Computed values

nickel metasilicate in R-3, #148 | BLYP | total magnetic moment per atom: 0.40 μB per atom
ZnMnNiSr in R3m, #160 | SCAN+rVV10 | total magnetic moment per atom: 1.07 μB per atom
copper molybdate-III in P-1, #2 | DFT-LDA (remark: not the ground state) | total magnetic moment per atom: 0.00 μB per atom
L12 Ni3Pt | optB86b-vdW+SOC | total magnetic moment per atom: 0.54 μB per atom [lab value: saturation moment per atom = 0.38 μB (Cu3Au type (L1_2), ordered, annealed, ordered; extrapolated to 0 K)]
WMnF6 in R-3, #148 | HSE06 hybrid DFT | total magnetic moment per atom: 0.38 μB per atom
Co2VTaSb2 in P-4m2, #115 | HSE06 hybrid DFT | total magnetic moment per atom: 0.33 μB per atom
Ba2CaRuSe6 in I4/m | r2SCAN meta-GGA | total magnetic moment per atom: 0.00 μB per atom
gamma-nickel orthosilicate | TASK | total magnetic moment per atom: 0.57 μB per atom
manganese aluminum boride MAB phase, +2% axial strain along [100] at fixed cross-section | r2SCAN meta-GGA | total magnetic moment per atom: 0.19 μB per atom
Ga6Co3RuFe2 in C2/m, #12 | SOGGA11 | total magnetic moment per atom: 0.05 μB per atom
NiTa3 in Pm-3n, #223, constrained to the V3Ni lattice | DFT (PBEsol) | total magnetic moment per atom: 0.00 μB per atom
Heusler GaCo2Fe | SOGGA | total magnetic moment per atom: 1.25 μB per atom [lab value: saturation moment per atom = 1.26 μB]